{"compound": "Mg3ScB8", "space_group": "P6/mmm", "method": "PET-OMAD-S (machine-learned potential)", "bulk modulus B_0 [GPa]": 162}
{"compound": "bcc lithium", "measured": "Poisson's ratio 0.36 (bcc, polycrystal, derived from measured elastic moduli)", "method": "PET-OMAD-S (machine-learned potential)", "VRH Poisson's ratio": 0.387}
{"compound": "wurtzite boron phosphide", "space_group": "P63mc", "system": "pressurized to 2 GPa", "measured": "BP (zincblende, F-43m) at ambient pressure: electron mass 0.67 m_e (300 K)", "method": "PBE+D3(BJ)", "electron effective mass [m₀]": 0.34}
{"compound": "CuAu-ordered InGaP2", "system": "under biaxial strain of +2% in the (001) plane, other dimensions fixed", "measured": "InGaP2 (alloy, F-43m): electron mass 0.092 m_e (film, optically detected cyclotron resonance)", "method": "DFT-PBE", "electron effective mass [m₀]": 0.07}
{"compound": "Zn2STe", "space_group": "P3m1", "system": "-2% biaxial strain parallel to (0001)", "method": "DFT-PBE", "strain energy [meV/atom]": 7.731, "average in-plane stress (tensile positive) [GPa]": -2.352}
{"compound": "rock-salt strontium oxide", "measured": "highest zone-centre phonon 227 cm⁻¹ (infrared dielectric response)", "method": "DFT-PBE", "remark": "without LO-TO splitting", "highest optical phonon frequency at Γ [cm⁻¹]": 191}
{"compound": "GaSbBP3", "space_group": "P3m1", "method": "DFT-PBEsol", "density [g/cm³]": 4.253, "nearest-neighbor distance averaged over all atoms [Å]": 2.198, "cell parameter a [Å]": 3.458, "cell length c [Å]": 11.13, "average distance from the Sb site to its 4 nearest neighbors [Å]": 2.770}
{"compound": "HfNbC2", "space_group": "P-3m1", "method": "DFT-PBEsol", "electron-phonon resistivity at 300 K [μΩ cm]": 69.1}
{"compound": "ZrSiC2", "space_group": "P63mc", "method": "DFT-PBEsol", "ΔH_f [eV/atom]": 0.02}
{"compound": "Ti2NbAl5", "space_group": "P4/mmm", "method": "DFT-r2SCAN", "ΔH_f [eV/atom]": -0.43}
{"compound": "rock-salt potassium chloride", "space_group": "Fm-3m", "system": "pressurized to 8 GPa", "measured": "KCl (Fm-3m) at ambient pressure: Young's modulus 24 GPa (298 K, forged single crystal); KCl (cubic, Fm-3m) at ambient pressure: shear modulus 10 GPa (293 K, polycrystal average from single-crystal data); KCl (rock-salt, Fm-3m) at ambient pressure: C11 39.8 GPa (single crystal, 293 K); KCl (rocksalt, Fm-3m) at ambient pressure: C12 6.6 GPa", "method": "DFT-PBEsol", "reciprocal of the direction-averaged inverse hole effective mass [m₀]": 1.145, "G_Hill [GPa]": 13.58, "modulus of elasticity (Hill average) [GPa]": 37.57, "single-crystal elastic constant C11 [GPa]": 131.8, "single-crystal elastic constant C12 [GPa]": 14.62}
{"compound": "TaVN", "space_group": "P3m1", "method": "DFT-PBEsol", "single-crystal elastic constant C13 [GPa]": 178.0, "single-crystal elastic constant C33 [GPa]": 458.4, "single-crystal elastic constant C44 [GPa]": 115.2, "Drude ħω_p (rms average over x, y and z) [eV]": 5.105, "ω_p (basal plane) [eV]": 4.931, "unscreened plasma frequency along c [eV]": 5.436}
{"compound": "molybdenum dihydride", "space_group": "I4/mmm", "system": "in the unit cell of TiH2", "method": "DFT-PBEsol", "nearest-neighbor distance averaged over all atoms [Å]": 1.895, "average distance from the Mo site to its 8 nearest neighbors [Å]": 1.895}
{"compound": "L10 NiCu", "space_group": "P4/mmm", "method": "DFT-PBEsol", "single-crystal elastic constant C33 [GPa]": 250.3, "single-crystal elastic constant C44 [GPa]": 113.0, "VRH Poisson's ratio": 0.336, "v_L (polycrystal) [km s⁻¹]": 5.589, "polycrystalline shear wave velocity [km s⁻¹]": 2.778, "Debye temperature derived from elastic moduli [K]": 419.9}
{"compound": "antifluorite Li2Se", "space_group": "Fm-3m", "system": "-1% biaxial strain in the (111) plane", "method": "PBE0", "calculated E_g (direct) [eV]": 5.200}
{"compound": "zinc-blende aluminum arsenide", "system": "-0.8% biaxial strain parallel to (111)", "method": "DFT-PBEsol", "reciprocal of the direction-averaged inverse hole effective mass [m₀]": 0.237, "strain energy [meV/atom]": 1.480, "average in-plane stress (tensile positive) [GPa]": -1.293}
{"compound": "SrMg2As2", "space_group": "P-3m1", "method": "PBEsol+D3(BJ)", "calculated E_g (direct) [eV]": 1.694}
{"compound": "cubic lutetium dihydride", "system": "+0.75% biaxial strain parallel to (001)", "measured": "unstrained LuH2 (fluorite, Fm-3m): density 9.22 g/cm³", "method": "DFT-PBEsol", "density [g/cm³]": 9.566, "nearest-neighbor distance averaged over all atoms [Å]": 2.153, "shortest H nearest-neighbour distance [Å]": 2.153, "d_max from H to its first coordination shell [Å]": 2.153, "lattice strain Δd/d_0 of the (001) planes [%]": -0.670}
{"compound": "2H-AgCoO2", "space_group": "P63/mmc", "method": "GLLB-SC", "remark": "doubtful", "reciprocal of the direction-averaged inverse hole effective mass [m₀]": 5.741}
{"compound": "YScGa2N4", "space_group": "P4mm", "method": "DFT-PBEsol", "cell volume per atom [Å^3/atom]": 11.4}
{"compound": "tetragonal YC2", "space_group": "I4/mmm", "system": "-2% uniaxial strain along [001]", "method": "DFT-r2SCAN", "remark": "without LO-TO splitting", "highest optical phonon frequency at Γ [cm⁻¹]": 1720}
{"compound": "wurtzite aluminum nitride", "space_group": "P63mc", "system": "under uniaxial strain of +3% in the [1-100] direction", "method": "r2SCAN+D3(BJ)", "reciprocal of the direction-averaged inverse hole effective mass [m₀]": 0.683}
{"compound": "ferroelectric LiTaO3", "space_group": "R3c", "measured": "bulk modulus 124.6 GPa (single crystal, 298 K, constant E, Reuss value from measured single-crystal elastic constants)", "method": "DFT-PBEsol", "bulk modulus B_0 [GPa]": 132}
{"compound": "niccolite (nickel arsenide)", "system": "+2% biaxial strain parallel to (0001)", "method": "DFT-PBEsol", "density of electronic states g(E) within roughly 0.2 eV on either side of the Fermi level [states/eV per atom]": 0.621, "mean Fermi velocity ⟨v_F⟩ [10⁵ m/s]": 5.115, "Drude ħω_p (rms average over x, y and z) [eV]": 6.457, "ω_p (basal plane) [eV]": 6.542, "unscreened plasma frequency along c [eV]": 6.284, "direction-averaged ρλ [10⁻¹⁶ Ω m²]": 7.871}
{"compound": "akimotoite (MgSiO3)", "space_group": "R-3", "system": "at 6 GPa", "measured": "MgSiO3 (akimotoite, R-3) at ambient pressure: Poisson's ratio 0.24; MgSiO3 (ilmenite structure, R-3) at ambient pressure: C44 106 GPa (298 K); MgSiO3 (ilmenite, R-3): longitudinal speed of sound 10.11 km/s (298 K, VRH aggregate from single-crystal moduli); MgSiO3 (ilmenite, R-3) at ambient pressure: C33 382 GPa (single crystal), transverse speed of sound 5.89 km/s (298 K, isotropic average from elastic moduli), Debye temperature 943 K (298 K, from elastic constants, from room-temperature elastic moduli)", "method": "DFT-PBEsol", "single-crystal elastic constant C33 [GPa]": 387.3, "single-crystal elastic constant C44 [GPa]": 116.2, "VRH Poisson's ratio": 0.253, "v_L (polycrystal) [km s⁻¹]": 10.28, "polycrystalline shear wave velocity [km s⁻¹]": 5.914, "Debye temperature derived from elastic moduli [K]": 954.8}
{"compound": "ScGaN2", "space_group": "P3m1", "system": "pressurized to 15 GPa", "method": "DFT-PBEsol", "frequency of the lowest Γ-point optical mode (negative values denote imaginary frequencies) [cm⁻¹]": 159.7}
{"compound": "Al2AsP", "space_group": "R-3m", "method": "DFT (LDA)", "density of electronic states g(E) within roughly 0.2 eV on either side of the Fermi level [states/eV per atom]": 0.320, "mean Fermi velocity ⟨v_F⟩ [10⁵ m/s]": 7.207, "G_Hill [GPa]": 49.63, "modulus of elasticity (Hill average) [GPa]": 128.0, "single-crystal elastic constant C11 [GPa]": 164.7, "single-crystal elastic constant C12 [GPa]": 64.55}
{"compound": "PbF2", "space_group": "Fm-3m", "measured": "shear modulus 22.7 GPa (β), Young's modulus 60.6 GPa (β), C11 96.1 GPa (at room temperature), C12 47.2 GPa (cubic, single crystal, 300 K), C44 24.54 GPa (cubic, single crystal, 300 K)", "method": "r2SCAN+rVV10", "G_Hill [GPa]": 24.50, "modulus of elasticity (Hill average) [GPa]": 66.80, "single-crystal elastic constant C11 [GPa]": 116.3, "single-crystal elastic constant C12 [GPa]": 63.97, "single-crystal elastic constant C44 [GPa]": 23.44}
{"compound": "TiP-type ZrAs", "space_group": "P63/mmc", "measured": "volume 20.16 Å³/atom (diffraction)", "method": "PET-OMat-S (machine-learned potential)", "cell volume per atom [Å^3/atom]": 20.6}
{"compound": "wurtzite silicon carbide", "system": "+3% biaxial strain parallel to (0001)", "measured": "unstrained SiC (P63mc): volume 10.34 Å³/atom (diffraction)", "method": "DFT-PBE", "cell volume per atom [Å^3/atom]": 11.1}
{"compound": "InGa2P3", "space_group": "I-4m2", "method": "DFT-PBEsol", "density [g/cm³]": 4.416, "nearest-neighbor distance averaged over all atoms [Å]": 2.394, "cell parameter a [Å]": 3.940, "cell length c [Å]": 16.82, "average distance from the P site to its 4 nearest neighbors [Å]": 2.419}
{"compound": "TiAgCu2", "space_group": "I-4m2", "system": "in the unit cell of TiAgAl2", "method": "DFT-PBE", "net spin moment [Bohr magnetons per atom]": 0.20}